Calculated properties

| Crystal | Space group | Case | Functional | Remark | Result | measured |
|---|---|---|---|---|---|---|
| Tl-2201 (Tl-2201) | I4/mmm | ε_biax = +2.25% in the (100) plane | PBE | doubtful | ⟨σ∥⟩ (tension positive) 2.643 GPa | - |
| strontium nitride chloride | R-3m | ε_biax = -4.5% in the (0001) plane | PBE | - | strain-induced change in total energy 35.78 meV/atom; ⟨σ∥⟩ (tension positive) -5.597 GPa | - |
| MgZn2O3 | P3m1 | ε_biax = -2% in the (0001) plane | HSE06@PBE | - | calculated E_gap 3.10 eV | MgZn2O3 (alloy, P63mc): band gap = 3.99 eV (film, optical transmission) |
| TaSSe | P-6m2 | - | RPBE | doubtful: it includes the strain energy of another functional's geometry | configurational energy (P63mc ordering taken as zero) 5.198 meV/atom | - |
| SnBiSbTe4 | - | 2D sheet | vdW-DF | - | ionization potential 5.15 eV | - |
| cubic SrTiO3 | Pm-3m | - | PBEsol | - | calculated Eg^dir 2.133 eV | smallest direct gap = 3.77 eV (cubic perovskite, single crystal, 300 K, spectroscopic ellipsometry) |
| Fe6PtPd | P4/mmm | - | EAM (force field) | - | volume 12.3 Å³/atom | - |
| W3Ag | P2/m | external pressure of 7.5 GPa | rev-vdW-DF2 | - | volume 15.8 Å³/atom | - |
| BiSb3S6 | R3m | at the lattice parameters of BiSb3Se6 | PBE+D3(BJ) | - | harmonic average of the effective mass of holes over crystal directions 0.743 m0 | - |
| ordered Hf0.75Zr0.25C | R-3m | uniaxial [0001] strain of -2.25% | PBEsol | - | density of states within about 0.2 eV of the Fermi energy 0.143 states/eV per atom | - |
| SrCaTi2O6 | Fm-3m | - | PBEsol | - | volume 11.6 Å³/atom | - |
| TaAsO | P21/c | - | MACE-MPA-0 (machine-learned potential) | - | lowest zone-center optical phonon frequency (negative if imaginary) 18.11 cm^-1 | - |
| W2S3Se | P-6m2 | - | HSE06@PBE | - | calculated E_gap 1.32 eV | - |
| InGaSbN3 | I4mm | - | r2SCAN | - | volume 13.2 Å³/atom | - |
| RhCo | R-3m | - | LDA | - | total magnetic moment per atom 0.00 μB/atom | - |
| Ba2OsGaO6 | Fm-3m | - | MACE-MPA-0 (machine-learned potential) | not the ground state | longitudinal wave velocity of the polycrystalline aggregate 5.275 km s⁻¹; vt (polycrystal) 2.849 km s⁻¹; Debye temperature derived from elastic moduli 398.9 K | - |
| CuFeRh2F12 | P-1 | - | AM05 | - | total magnetic moment per atom 0.44 μB/atom | - |
| SnHfSSe3 | P3m1 | - | PBE0 | - | calculated E_gap 1.87 eV | - |
| ScCd3 | Fm-3m | external pressure of 3 GPa | LAK | - | density of states within about 0.2 eV of the Fermi energy 0.345 states/eV per atom; mean Fermi speed 7.451 10⁵ m/s | - |
| Mn4Ir3RhSi4 | Pm | - | PBE | - | unit-cell edge length a 6.022 Å; lattice parameter b 3.849 Å; unit-cell parameter c 7.241 Å; mass per unit volume 10.01 g/cm^3; mean nearest-neighbor separation 2.441 Å; conventional unit-cell parameter β 90.02 ° | - |
| ordered Sn0.125Ge0.125Si0.75 | P-42m | uniaxial [110] strain of +0.75% | GW (G0W0 from PBE) | - | calculated Eg^dir 0.553 eV | - |
| Ti3Cu | Pm-3n | - | r2SCAN | - | volume 15.4 Å³/atom | Ti3Cu (P4/mmm): volume = 15.53 Å³/atom (diffraction) |
| ZrSiO4 | P-421m | - | PBE | - | ΔHf -2.86 eV atom⁻¹ | ZrSiO4 (phase not stated): formation enthalpy = -2034.7 kJ/mol (298 K) |
| CaZnO2 | R3m | R3m site ordering, fraction of unlike pairs = 38% | r2SCAN | - | me* 0.41 m0 | - |
| Mg2PtGa | F-43m | - | PBE | - | calculated E_gap 0.00 eV | - |
| fcc ruthenium | - | - | r2SCAN | - | elastic constant C44 266.0 GPa; Poisson's ratio (Voigt–Reuss–Hill average) 0.250; longitudinal wave velocity of the polycrystalline aggregate 6.984 km s⁻¹; vt (polycrystal) 4.030 km s⁻¹; Debye temperature derived from elastic moduli 558.1 K | Ru (hcp, P63/mmc): Poisson's ratio = 0.25 (298 K, annealed), longitudinal speed of sound = 6530 m/s, or 6.53 km/s (293 K), transverse speed of sound = 3740 m/s; Ru (hexagonal, P63/mmc): Debye temperature = 600 K |
| ordered Hf0.5Zr0.5O2 | Cmmm | - | GW (G0W0 from LDA) | - | calculated Eg^dir 5.492 eV | - |
| Mg4TeO7 | F-43m | (001)-plane biaxial strain: -3.6%, cell clamped out of plane | HSE06@PBE | - | calculated Eg^dir 2.882 eV | - |
| In2Sb2SeTe5 | R3m | at the lattice parameters of Bi2Sb2SeTe5 | PBE+D3(BJ) | - | mean nearest-neighbor separation 2.975 Å; ⟨d⟩ from the In site to its 6 NNs 2.985 Å | - |
| thortveitite-type indium disilicate | - | (001)-plane biaxial strain: +2%, cell clamped out of plane | PET-MAD-S 1.6 (machine-learned potential) | - | strain-induced change in total energy 10.52 meV/atom; ⟨σ∥⟩ (tension positive) 6.747 GPa | - |
| PbHgS2 | R-3m | external pressure of 2 GPa | PET-OMAD-S (machine-learned potential) | - | lowest zone-center optical phonon frequency (negative if imaginary) 61.29 cm^-1 | - |
| sodium germanate | Cmc21 | ε_biax = -1.5% in the (001) plane | r2SCAN | - | calculated Eg^dir 4.073 eV | - |